Computed values

CuNi2O4 (Fd-3m) | AM05 | total magnetic moment per atom: 0.0 μB/atom
MgCd2Se3 (P21) | vdW-DF | electron effective mass: 0.13 m0
wurtzite magnesium oxide, uniaxial [1-100] strain of -2.4%, laterally clamped | PBE0@PBE | calculated energy gap: 6.0 eV [measured: unstrained MgO (Fm-3m): band gap = 7.8 eV]
ordered MgS0.25Se0.25Te0.5 (P-42m) | LDA (remark: doubtful) | direction-averaged hole mass mh (harmonic mean): 0.575 m0
Zn (P6/mmm) | PET-OMAD-S (machine-learned potential) (remark: without LO-TO splitting) | highest optical phonon frequency at Γ: 185 cm-1 [measured: Zn (hcp, P63/mmc): highest zone-centre phonon = 4.57 THz (80 K, Γ3+ mode)]
VSn2S3Se3 (P3m1) | vdW-DF-cx | total magnetic moment per atom: 0.1 μB/atom
Au3InSb (P2/m) | vdW-DF-cx | electronic DOS in a window of about ±0.2 eV centered on the Fermi energy: 0.354 states/eV per atom
Ba2AlTaO6 (P4/mmm) | PBE (remark: doubtful) | electron effective mass: 0.43 m0